DFT results

SOGGA gives YHfNi4Ga2 intermetallic (P-6m2, No. 187) a volume of 14.7 Å³/atom. PET-MAD-S 1.6 (machine-learned potential) gives ZrTiTa2Si2 (zirconium titanium tantalum silicide) (P4mm, No. 99) a volume of 17.4 Å³/atom. PET-OMat-S (machine-learned potential) predicts that BrGaH (C2/m, No. 12) has a volume of 31.1 Å³/atom. HSE06 predicts that HfTiVN3 (hafnium titanium vanadium nitride) (P3m1, No. 156) has a volume of 9.8 Å³/atom. r2SCAN predicts that Zr2TaSi2 (zirconium tantalum silicide) (P4/mbm, No. 127) has a volume of 17.6 Å³/atom. r2SCAN+D3(BJ)-ATM predicts that Ba2ZrTiO6 (Fm-3m) has a volume of 13.7 Å³/atom. r2SCAN gives Pt2B (platinum boride) (Pnnm, No. 58) a volume of 13.1 Å³/atom. PBEsol gives InAl3P4 (indium aluminum phosphide) (I4/mmm, No. 139) a volume of 17.2 Å³/atom. PBEsol gives Sr2CuAgF8 (strontium copper silver fluoride) (Fmmm, No. 69) a volume of 14.7 Å³/atom. HISS predicts that HfPd6Zn intermetallic (P4/mmm, No. 123) (+1.5% biaxial strain in the (001) plane) has a volume of 15.4 Å³/atom. r2SCAN predicts that triiron aluminide (Fm-3m, No. 225) has a volume of 12.1 Å³/atom. r2SCAN gives MgIn2SnO6 (magnesium indium tin oxide) (R3, No. 146) a volume of 12.0 Å³/atom. PBEsol gives ZrZn5 intermetallic (P2/m, No. 10) a volume of 15.3 Å³/atom. PET-OMAD-S (machine-learned potential) gives CHfN3Ti3 (Pm-3m, No. 221) a volume of 10.0 Å³/atom. PET-MAD-S 1.6 (machine-learned potential) gives SrPb5Te6 (strontium lead telluride) (C2/m, No. 12) (+1.5% biaxial strain in the (010) plane) a volume of 36.2 Å³/atom. HSE06 gives Ba2F2OSe2V2 (I4/mmm, No. 139) (-1.5% uniaxial strain along [100]) (remark: not the ground state) a volume of 19.4 Å³/atom. PBEsol predicts that SrNiSi (strontium nickel silicide) (P4/nmm, No. 129) (-0.5% biaxial strain in the (001) plane) has a volume of 22.4 Å³/atom. optB86b-vdW gives BGaLi2Te4 (I-4, No. 82) a volume of 26.7 Å³/atom. r2SCAN gives IGZO (R3m, No. 160) (+1% uniaxial strain along [0001]) a volume of 11.7 Å³/atom. r2SCAN+D3(BJ) predicts that ZnN6 (zinc nitride) (P21/c, No. 14) has a volume of 13.5 Å³/atom. LDA gives TaNiSb (P63/mmc) a volume of 15.5 Å³/atom. r2SCAN predicts that Mg3Se4Te2Zn3 (P3m1, No. 156) has a volume of 26.6 Å³/atom. r2SCAN predicts that MgZnO2 (magnesium zinc oxide) (I41/amd, No. 141) (-2.4% uniaxial strain along [001]) has a volume of 9.4 Å³/atom. MS0 gives CsNaCdSnS4 (I-4) a volume of 29.2 Å³/atom. HSE06 predicts that rock-salt TlBr (Fm-3m) has a volume of 38.6 Å³/atom. In experiments on TlBr (Pm-3m), the volume is 31.52 Å³/atom (diffraction). MACE-MPA-0 (machine-learned potential) gives α-tin(II) sulfide (Pnma, No. 62) (-1.2% biaxial strain in the (010) plane) a volume of 25.7 Å³/atom. In the lab, unstrained SnS (Pnma) shows a volume of 24.19 Å³/atom (diffraction). r2SCAN predicts that β-tin (I41/amd, No. 141) (-3% uniaxial strain along [110]) has a volume of 27.2 Å³/atom. When unstrained Sn (I41/amd) is measured, the volume is 27.05 Å³/atom (diffraction). PBEsol predicts that NaLiIn2Se4 (sodium lithium indium selenide) (I-4, No. 82) has a volume of 28.2 Å³/atom. r2SCAN predicts that pyrochlore lutetium titanate (Fd-3m, No. 227) (at 3 GPa) has a volume of 11.2 Å³/atom. HSE06 gives K3AgTe (potassium silver telluride) (P63/m, No. 176) a volume of 40.9 Å³/atom. rVV10 predicts that As3ScSe2Te4 (R3m, No. 160) has a volume of 27.8 Å³/atom. HISS+SOC predicts that HfMoV4 (F-43m) has a volume of 14.7 Å³/atom.